CaCu5-type YCu5: calculated and measured properties

### Lattice constant a
| source | value | notes |
|---|---|---|
| lab | 4.984 Å | diffraction |
| PBEsol | 4.965 Å | calculated |
| r²SCAN | 5.008 Å | calculated |
| PBE | 5.06 Å | calculated |

### Volume
| source | value | notes |
|---|---|---|
| lab | 14.81 Å³/atom | diffraction |
| PBEsol | 14.31 Å³/atom | calculated |
| LDA | 13.75 Å³/atom | calculated |
| SevenNet-0 (machine-learned potential) | 14.95 Å³/atom | calculated |
| r²SCAN+rVV10 | 14.36 Å³/atom | calculated |
| PET-OMat-S (machine-learned potential) | 14.89 Å³/atom | calculated |
| PET-OMAD-S (machine-learned potential) | 14.29 Å³/atom | calculated |
| RPBE | 15.62 Å³/atom | calculated |
| MACE-MPA-0 (machine-learned potential) | 15.16 Å³/atom | calculated |
| r²SCAN | 14.54 Å³/atom | calculated |
| PW91 | 14.86 Å³/atom | calculated |
| AM05 | 14.18 Å³/atom | calculated |
| PBE | 15.14 Å³/atom | calculated |
| revTPSS | 14.3 Å³/atom | calculated |
| the RPA on the volume (on r²SCAN's orbitals) | 14.72 Å³/atom | calculated |

### Lattice constant c
| source | value | notes |
|---|---|---|
| lab | 4.097 Å | diffraction |
| lab | 4.117 Å | diffraction |
| PBEsol | 4.021 Å | calculated |
| PBE | 4.099 Å | calculated |
| r²SCAN | 4.029 Å | calculated |